Ba2TiS4 (Pnma): calculated and measured properties

Volume: expt.: 27.27 Å³/atom (diffraction) | calculated: r2SCAN+rVV10 27.25 Å³/atom; r2SCAN 27.94 Å³/atom